crystal & space group & case & functional & remark & result & measured \\
\hline
CsAu3S2 & P-3m1 & - & GW (G0W0 from PBE) & - & calculated band gap 3.26 eV & - \\
FeTeO4F & C2/c & - & DFT (PBEsol) & not the ground state & elastic Debye temperature 334.9 K & - \\
TiMoS$_{4}$ & Cm & - & r2SCAN+D3(BJ) & - & calculated band gap 0.00 eV & - \\
hexagonal nickel selenide & P6$_{3}$/mmc & - & DFT (PBEsol) & - & lattice constant a 3.651 Å; lattice constant c 5.106 Å & a = 3.661, c = 5.356 Å (NiAs type (β), 293 K, Ni-rich phase boundary, cooled from 550 °C, X-ray powder diffraction) \\
GeSi$_{3}$O$_{8}$ & Cmmm & - & DFT (PBE) & - & calculated widest gap near the Fermi level 3.570 eV; calculated gap between filled and empty levels 3.570 eV & - \\
β-quartz germanium dioxide & - & - & DFT (PBEsol) & - & volume 16.4 Å³ per atom & GeO2 (P42/mnm): volume 9.26 Å³/atom (diffraction) \\
Mg$_{2}$CdZnO$_{4}$ & P1 & neutral oxygen vacancy defect (site 8 of 8), 32-atom simulation cell & DFT (PBE) & - & mean outward shift of the defect site's first shell of neighbours -0.004 Å; largest shift of a host atom 0.340 Å & - \\
aluminum monoxycarbide & P$\bar{6}$m2 & (11$\bar{2}$0) surface plane, t$_{film}$ = 8.6 Å & r2SCAN+rVV10 & - & calculated band gap 2.69 eV & - \\
Sc$_{2}$MgO$_{4}$ & Fd$\bar{3}$m & - & hybrid DFT (HSE06) & - & calculated band gap 5.74 eV & - \\
TiMo$_{2}$CrB$_{4}$ & Amm2 & neutral nitrogen interstitial defect, 24-atom supercell, elemental reference states & DFT (r2SCAN) & doubtful & formation energy 2.05 eV & - \\
Al5PAs3Sb & P1 & neutral Al interstitial, 30-atom cell, from the pure elements & rev-vdW-DF2 & doubtful: it includes the strain energy of another functional's geometry & formation energy 3.15 eV & - \\
SnSi$_{3}$C$_{4}$ & P3m1 & neutral tin vacancy defect, biaxial ε$_{∥}$ = -1.5%, (0001) plane in the ordered lattice's basis, cell size 32 atoms, μ$_{i}$ at pure-element values & DFT (r2SCAN) & - & formation energy 3.61 eV & - \\